{"formula": "RuCo3Si8 (ruthenium cobalt silicide)", "sg": "C2/m, no. 12", "xc": "r2SCAN", "remark": "doubtful: it includes the strain energy of another functional's geometry", "formation energy [eV/atom]": -0.36}
{"formula": "TiVSnS6 (titanium vanadium tin sulfide)", "case": "two-dimensional structure, biaxial in-plane strain ε = -2%", "xc": "PET-OMat-S (machine-learned potential)", "strain energy per atom [meV atom⁻¹]": 7.364, "average in-plane stress (tensile positive) [N/m]": -1.757}
{"formula": "SnSiO4", "sg": "C2, no. 5", "xc": "RPBE", "remark": "doubtful: it includes the strain energy of another functional's geometry", "formation energy [eV/atom]": -1.92}
{"formula": "ZrBrCl", "sg": "P4/nmm, no. 129", "case": "keeping the TiBrCl lattice", "xc": "SCAN", "electronic DOS in a window of about ±0.2 eV centered on the Fermi energy [states/eV per atom]": 1.536}
{"formula": "W2TiReS8", "sg": "P3m1", "case": "+2% uniaxial strain along [11-20], other dimensions held", "xc": "PBE+D3(BJ)", "average nearest-neighbour interatomic distance [angstrom]": 2.403, "d_min(Ti–first shell) [angstrom]": 2.396, "longest Ti bond length in the first coordination shell [angstrom]": 2.420}
{"formula": "Ge2C", "sg": "I-4m2, no. 119", "xc": "PBE", "remark": "doubtful", "electronic DOS in a window of about ±0.2 eV centered on the Fermi energy [states/eV per atom]": 0.045}
{"formula": "TaVO5 (tantalum vanadium oxide)", "sg": "P2/m, no. 10", "xc": "r2SCAN", "computed direct gap E_g,dir [eV]": 1.328}
{"formula": "fluorite MgF2", "sg": "Fm-3m", "experimental value": "MgF2 (P42/mnm): band gap 12.4 eV (reflectance)", "xc": "GW (G0W0 from PBE)", "computed direct gap E_g,dir [eV]": 10.80}
{"formula": "TiC (titanium carbide)", "sg": "P6_3/mmc, no. 194", "xc": "RPBE", "electronic DOS in a window of about ±0.2 eV centered on the Fermi energy [states/eV per atom]": 0.124}
{"formula": "intermetallic PdNi9Al2", "sg": "P4/mmm, no. 123", "case": "-3% biaxial strain parallel to (001), zero out-of-plane strain", "xc": "WC", "remark": "doubtful", "net spin moment [μ_B/atom]": 0.20}
{"formula": "YS (yttrium sulfide)", "sg": "Fm-3m, no. 225", "case": "keeping the ScS lattice", "experimental value": "unstrained YS (Fm-3m): bulk modulus 96.95 GPa", "xc": "LDA", "compression modulus [GPa]": 225}
{"formula": "PbBe3O4 (lead beryllium oxide)", "sg": "P-62c, no. 190", "case": "keeping the BaBe3O4 lattice", "xc": "PBE0@PBE", "computed direct gap E_g,dir [eV]": 5.288}
{"formula": "TaSi2 (tantalum silicide)", "sg": "I4/mmm, no. 139", "experimental value": "TaSi2 (P6222): density 9.1 g/cm³ (ceramic, 298 K)", "xc": "PBEsol", "crystal density [g/cm3]": 9.101, "average nearest-neighbour interatomic distance [angstrom]": 2.668, "unit cell dimension a [angstrom]": 3.258, "c-axis length [angstrom]": 8.152, "⟨d⟩ from the Ta site to its 10 NNs [angstrom]": 2.686}
{"formula": "intermetallic SnAl7", "sg": "P4/mmm, no. 123", "xc": "PBEsol", "remark": "doubtful", "electronic DOS in a window of about ±0.2 eV centered on the Fermi energy [states/eV per atom]": 0.390}
{"formula": "HfGeO4", "sg": "I41/a", "experimental value": "volume 10.34 Å³/atom (diffraction)", "xc": "CHGNet 0.3.0 (machine-learned potential)", "cell volume per atom [Å^3/atom]": 10.6}
{"formula": "intermetallic NiMo", "sg": "P4/mmm, no. 123", "xc": "PBE", "electronic DOS in a window of about ±0.2 eV centered on the Fermi energy [states/eV per atom]": 1.086, "mean Fermi speed [10⁵ m/s]": 3.945, "G_H [GPa]": 90.33, "Young's modulus (Voigt–Reuss–Hill average) [GPa]": 240.3, "single-crystal elastic constant C11 [GPa]": 424.9, "single-crystal elastic constant C12 [GPa]": 102.8}
{"formula": "ZrVSiN", "sg": "R3m, no. 160", "xc": "LDA", "crystal density [g/cm3]": 5.931, "average nearest-neighbour interatomic distance [angstrom]": 2.196, "unit cell dimension a [angstrom]": 3.075, "c-axis length [angstrom]": 18.90, "⟨d⟩ from the V site to its 3 NNs [angstrom]": 2.001}
{"formula": "InGa3As2Sb2", "sg": "Amm2", "xc": "SCAN", "remark": "doubtful: it includes the strain energy of another functional's geometry", "formation energy [eV/atom]": -0.22}
{"formula": "1T-HfSe2", "sg": "P-3m1, no. 164", "xc": "PBE+D3(BJ)", "remark": "without LO-TO splitting", "top zone-centre optical mode [cm^-1]": 219}
{"formula": "Pt3PdSi2 (platinum palladium silicide)", "sg": "Amm2, no. 38", "case": "-2% isotropic strain within the (010) plane", "xc": "PBEsol", "longest Pd bond length in the first coordination shell [angstrom]": 2.857, "lattice strain Δd/d_0 of the (010) planes [%]": 2.882}
{"formula": "Cd2Al3InSe8 (cadmium aluminum indium selenide)", "sg": "C2, no. 5", "xc": "PET-MAD-S 1.6 (machine-learned potential)", "compression modulus [GPa]": 36}
{"formula": "zinc-blende CdS", "sg": "F-43m, no. 216", "experimental value": "electronic permittivity 5.27 (zincblende), refractive index 2.5 (hawleyite, at 589 nm); CdS (hexagonal, P63mc): size of the birefringence 0.023 (at 589 nm)", "xc": "r2SCAN+D4", "relative permittivity ε_r (electronic contribution, averaged over directions)": 5.488, "directionally averaged long-wavelength refractive index": 2.343, "birefringence Δn (n_e − n_o)": 0.000}
{"formula": "alpha-CsCl", "case": "+1.5% isotropic strain within the (001) plane", "xc": "LDA", "strain energy per atom [meV atom⁻¹]": 2.034, "mean in-plane normal stress in the tension-positive convention [GPa]": 0.720}
{"formula": "ZrTiN2 (zirconium titanium nitride)", "sg": "P-6m2, no. 187", "xc": "PBEsol", "electronic DOS in a window of about ±0.2 eV centered on the Fermi energy [states/eV per atom]": 0.669, "mean Fermi speed [10⁵ m/s]": 2.617, "spin polarization near E_F [%]": 15.43, "maximum local spin moment [Bohr magnetons]": 0.320}
{"formula": "wurtzite CuI", "sg": "P6_3mc, no. 186", "case": "uniaxial [0001] strain of +3%", "experimental value": "unstrained CuI (P63mc): volume 28.51 Å³/atom (diffraction)", "xc": "MS2", "cell volume per atom [Å^3/atom]": 27.2}
{"formula": "purple gold (AuAl2)", "experimental value": "volume 18.00 Å³/atom (diffraction)", "xc": "EAM (force field)", "cell volume per atom [Å^3/atom]": 19.9}
{"formula": "BaSrHfTiO6", "sg": "F-43m, no. 216", "xc": "HSEsol", "computed direct gap E_g,dir [eV]": 3.948}
{"formula": "Zn2SnGeO6", "sg": "R3, no. 146", "xc": "r2SCAN", "conduction-band effective mass [m₀]": 0.21}
{"formula": "Al3Nb3N8 (aluminum niobium nitride)", "sg": "P-6, no. 174", "xc": "r2SCAN", "computed direct gap E_g,dir [eV]": 1.701}
{"formula": "intermetallic CoCu5", "sg": "P-3m1, no. 164", "xc": "PBEsol", "net spin moment [μ_B/atom]": 0.26}
{"formula": "Janus SnSSe", "sg": "P3m1, no. 156", "xc": "optB88-vdW", "G_H [GPa]": 19.16, "Young's modulus (Voigt–Reuss–Hill average) [GPa]": 48.44, "single-crystal elastic constant C11 [GPa]": 103.2, "single-crystal elastic constant C12 [GPa]": 28.96, "single-crystal elastic constant C13 [GPa]": 17.60}
{"formula": "Cs2PbO3 (cesium lead oxide)", "sg": "Cmcm, no. 63", "xc": "PBE", "conduction-band effective mass [m₀]": 0.47}